{"compound": "CuNbPt₅", "space_group": "P4/mmm", "method": "r²SCAN", "ε2^inter(3 eV)": 31, "ε2^inter(5 eV)": 6.8}
{"compound": "Ag₂O₇Pu₂", "space_group": "C2/m", "method": "r2SCAN+U", "formation energy [eV/atom]": -2.0}
{"compound": "Rb₂Mn(SO₄)₂·6H₂O", "space_group": "P2₁/c", "method": "r2SCAN+U", "DOS effective mass md* of the conduction band [m_e]": 0.33, "effective density of states at the conduction band edge at 300 K [cm⁻³]": 4.7e+18, "energy offset of the next same-spin conduction band [eV]": 0.84, "energy separation to the opposite-spin conduction band minimum [eV]": 0.13, "hole DOS mass mdh [m_e]": 11, "valence band effective density of states Nv at 300 K [cm⁻³]": 9.8e+20}
{"compound": "Mo₆S₈Th", "space_group": "R3̄", "method": "r²SCAN", "Vzz at the Th nucleus [×10²¹ V/m²]": -29.6, "Th-site field-gradient asymmetry parameter": 0.00, "magnitude of the Th quadrupole coupling constant [MHz]": 2226, "highest zero-field quadrupole resonance frequency of the Th nuclei [MHz]": 668, "Vzz at the Mo nucleus [×10²¹ V/m²]": 3.14, "Mo-site field-gradient asymmetry parameter": 0.98}
{"compound": "AgF₆SnTl", "space_group": "P312", "method": "HSE", "calculated direct gap Eg^dir [eV]": 4.76, "calculated energy gap including spin-orbit interaction [eV]": 4.51, "calculated lowest direct energy gap with spin–orbit effects [eV]": 4.59}
{"compound": "FeRu₆V₅", "space_group": "Cmmm", "method": "r²SCAN", "volume [Å3/atom]": 13}
{"compound": "UTe2I2", "space_group": "C2/m", "method": "r2SCAN+rVV10", "Te 5p-band center vs. VBM (occupied states) [eV]": -2.06, "I 5p orbital occupancy per atom": 5.1, "I 5p-band center vs. VBM (occupied states) [eV]": -2.35}
{"compound": "ordered Ta₀.₅Nb₁.₅S₃", "space_group": "P6₃22", "method": "r²SCAN", "DOS effective mass md* of the conduction band [m_e]": 1.6, "effective density of states at the conduction band edge at 300 K [cm⁻³]": 5e+19, "energy offset of the next same-spin conduction band [eV]": 0.31, "hole eff. mass [m_e]": 1.0, "hole DOS mass mdh [m_e]": 1.2, "valence band effective density of states Nv at 300 K [cm⁻³]": 3.1e+19}
{"compound": "Ba₂O₆TbW", "space_group": "C2/m", "method": "HSE", "remark": "4f levels left out", "calculated direct gap Eg^dir [eV]": 0.95}
{"compound": "Na2PbUTe4", "space_group": "P2/m", "method": "r2SCAN+rVV10", "absolute local spin moment on U including SOC [μB]": 2.04}
{"compound": "ordered FrI₀.₈Cl₀.₂", "space_group": "Immm", "method": "r2SCAN+rVV10", "formation energy [eV/atom]": -1.8}
{"compound": "H₃Pu₂Se", "space_group": "P6₃/mmc", "method": "HSE", "calculated direct gap Eg^dir [eV]": 0.88}
{"compound": "YAu5", "space_group": "P-62m", "method": "r²SCAN", "yttrium 4d density of states at the Fermi energy per eV per yttrium atom": 1.16, "gold 5d density of states at the Fermi energy per eV per gold atom": 0.083}
{"compound": "NbRu₃Ta₂", "space_group": "Pmma", "method": "r²SCAN", "Vzz at the Ta nucleus [×10²¹ V/m²]": -3.05, "Ta-site field-gradient asymmetry parameter": 0.53, "magnitude of the Ta quadrupole coupling constant [MHz]": 234, "highest zero-field quadrupole resonance frequency of the Ta nuclei [MHz]": 48.7, "Vzz at the Nb nucleus [×10²¹ V/m²]": 2.13, "Nb-site field-gradient asymmetry parameter": 0.48}
{"compound": "AuSnTe₃Y", "space_group": "Pnma", "method": "r2SCAN+rVV10 shifted to the HSE06 gap", "refractive index along the a axis at 589 nm": 5.10, "index of refraction for b-polarized light (589 nm)": 5.07, "refractive index along the c axis at 589 nm": 5.12}
{"compound": "La7PN5", "space_group": "Cmcm", "method": "r²SCAN", "mean atoms-in-molecules (AIM) charge on La [e]": 1.56, "mean atoms-in-molecules (AIM) charge on P [e]": -1.81, "mean atoms-in-molecules (AIM) charge on N [e]": -1.83}
{"compound": "Fe₃Ni", "space_group": "P4/mmm", "method": "r²SCAN", "hyperbolic spectral bandwidth Δ(ħω) [eV]": 0.00, "average interband contribution to Im(ε) in the 800–2500 nm range": 27}
{"compound": "CoInSn4", "space_group": "C2/c", "method": "r²SCAN", "plasma frequency [eV]": 3.83, "vF,rms [×10⁵ m/s]": 5.65, "λ × ρ0 [×10⁻¹⁶ Ω m²]": 20.7, "lowest plasma frequency ωp [eV]": 3.54, "largest intraband plasma frequency [eV]": 4.26, "resistivity scaling figure of merit ρλ for the best axis [×10⁻¹⁶ Ω m²]": 17.3}
{"compound": "Ga₄IrRu₂Sr", "space_group": "R3̄m", "method": "r²SCAN", "second-order elastic constant C11 [GPa]": 230, "second-order elastic constant C12 [GPa]": 97.8, "second-order elastic constant C13 [GPa]": 52.8, "second-order elastic constant C33 [GPa]": 136, "second-order elastic constant C44 [GPa]": 51.9, "second-order elastic constant C14 [GPa]": -23.8}
{"compound": "Y2MnZnC", "space_group": "P4/mmm", "method": "r²SCAN", "average Bader volume of Y [Å3]": 16.2, "average Bader volume of Mn [Å3]": 18.1, "average Bader volume of Zn [Å3]": 29.5, "average Bader volume of C [Å3]": 15.6}
{"compound": "AgH₆IrNa₂", "space_group": "P3̄m1", "method": "r²SCAN", "average Bader volume of Na [Å3]": 10.1, "average Bader volume of Ir [Å3]": 19.0, "average Bader volume of Ag [Å3]": 30.0, "average Bader volume of H [Å3]": 9.2}
{"compound": "CuGa₃P₂Se₂", "space_group": "P4̄m2", "method": "r²SCAN", "electron effective mass in the ab plane [m_e]": 0.13, "electron mass parallel to the c-axis [m_e]": 0.15}
{"compound": "Ru2VGe", "space_group": "P4/mmm", "method": "r²SCAN", "formation energy [eV/atom]": -0.3}
{"compound": "C₆H₉ClCuN₂O₄", "space_group": "P1̄", "method": "r2SCAN+rVV10", "C 2p orbital occupancy per atom": 2.4, "C 2p-band center vs. VBM (occupied states) [eV]": -5.39, "O 2p orbital occupancy per atom": 4.9, "O 2p-band center vs. VBM (occupied states) [eV]": -4.02, "Cl 3p orbital occupancy per atom": 5.6, "Cl 3p-band center vs. VBM (occupied states) [eV]": -1.82}
{"compound": "Br₃N₂Rb₄", "space_group": "C2/c", "method": "r2SCAN+rVV10", "Rb 4p orbital occupancy per atom": 6.0, "Rb 4p-band center vs. VBM (occupied states) [eV]": -12.80, "N 2p orbital occupancy per atom": 3.4, "N 2p-band center vs. VBM (occupied states) [eV]": -6.87, "Br 4p orbital occupancy per atom": 5.7, "Br 4p-band center vs. VBM (occupied states) [eV]": -4.32}
{"compound": "Ni₆PbY₁₂", "space_group": "Im3̄", "method": "r²SCAN", "site-resolved magnetic moment (Ni) [μB]": 0.09}
{"compound": "CsCl-type MgTl", "method": "r²SCAN", "shear modulus [GPa]": 5.0, "tensile modulus [GPa]": 14.5, "Poisson ratio (ν)": 0.44, "theoretical density [g/cm3]": 7.93, "bulk modulus (K) [GPa]": 40.7, "universal elastic anisotropy (AU)": 0.52}
{"compound": "monoclinic FeAsO4", "space_group": "P21/c", "method": "r2SCAN+U", "second-order elastic constant C44 [GPa]": 44.7, "second-order elastic constant C55 [GPa]": 45.6, "second-order elastic constant C66 [GPa]": 43.9, "second-order elastic constant C15 [GPa]": -14.7, "second-order elastic constant C25 [GPa]": -8.4, "second-order elastic constant C35 [GPa]": -32.7}
{"compound": "Si₂ZnZr₂", "space_group": "C2/m", "method": "r²SCAN", "density of states at the Fermi level [per eV per atom]": 0.25}
{"compound": "O₅V₂", "space_group": "Fdd2", "lab value": "O5V2 (Pmmn): field gradient asymmetry 0.04 (for V, by nuclear magnetic resonance, on a single crystal), quadrupole coupling 0.805 MHz (for V, for ⁵¹V, by nuclear magnetic resonance, on a single crystal)", "method": "r²SCAN", "Vzz at the V nucleus [×10²¹ V/m²]": -2.70, "V-site field-gradient asymmetry parameter": 0.35, "magnitude of the V quadrupole coupling constant [MHz]": 3.40, "highest zero-field quadrupole resonance frequency of the V nuclei [MHz]": 0.718}
{"compound": "As₂SSc₄Se", "space_group": "P2/m", "method": "r²SCAN", "unscreened Drude plasma frequency ħω_p [eV]": 4.67, "lowest principal unscreened plasma frequency [eV]": 4.55, "lowest plasmon frequency [eV]": 1.42, "transparency bandwidth above the plasmon resonance [eV]": 0.00, "total solar absorptance of an opaque surface [%]": 57, "luminous transmittance of a 10 nm thick film [%]": 53}
{"compound": "KNa2ZnF5", "space_group": "Immm", "method": "r²SCAN", "average Bader volume of K [Å3]": 19.6, "average Bader volume of Na [Å3]": 8.5, "average Bader volume of Zn [Å3]": 8.1, "average Bader volume of F [Å3]": 15.7}